Calculated properties

| formula | symmetry | case | expt. | theory | remark | result |
|---|---|---|---|---|---|---|
| Co3Cr2V4O18 | P-1 | - | - | PBE+U | - | volume 11.2 Å3/atom |
| Nb3HfN4 | Pmm2 | - | - | GGA-PBEsol | - | maximum distance from N to its first-shell neighbors 2.226 Å |
| Mo2SSe3 | - | sheet, +1.6% uniaxial strain along a shortest lattice vector | - | GGA-PBE | - | calculated smallest direct gap 1.417 eV |
| AuBi2 | Fm-3m | - | - | SevenNet-0 (machine-learned potential) | - | heat of formation -0.06 eV/atom |
| BiZnK4As | R3m | -0.5% biaxial strain in the (10-10) plane | - | GGA-PBE | - | cell length c 28.27 Å; mass density 2.890 g/cm³; ⟨d_NN⟩ 3.042 Å; distance from arsenic to the closest atom in its first coordination shell 2.312 Å; maximum distance from As to its first-shell neighbors 2.312 Å; lattice strain perpendicular to the (10-10) planes 0.284 % |
| BN | P-6m2 | - | BN (F-43m): volume 5.91 Å³/atom (diffraction) | r²SCAN+rVV10 | - | volume 8.7 Å3/atom |
| Hf2GeSiO8 | I-4 | +1.6% biaxial strain in the (001) plane, other dimensions held | - | GGA-PBEsol | - | ⟨d_NN⟩ 1.804 Å; distance from germanium to the closest atom in its first coordination shell 1.789 Å; maximum distance from Ge to its first-shell neighbors 1.789 Å |
| NaAlSi | P4/nmm | +1.5% biaxial strain in the (001) plane | - | DFT-LDA | without LO-TO splitting | ω_max(Γ) 395 cm^-1 |
| Nb2Zr5N7 | C2/m | - | - | GGA-PBE | - | N(E) within ~0.4 eV of E_F 0.329 states/eV per atom |
| TaHf2ScO8 | I-4 | +3% biaxial strain in the (001) plane | - | GGA-PBEsol | doubtful | distance from scandium to the closest atom in its first coordination shell 2.133 Å; maximum distance from Sc to its first-shell neighbors 2.133 Å |
| AuFe | R-3m | - | - | EAM (force field) | - | volume 14.2 Å3/atom |
| HfTi3CP3 | R3m | - | - | PET-MAD-S 1.6 (machine-learned potential) | without LO-TO splitting | ω_max(Γ) 496 cm^-1 |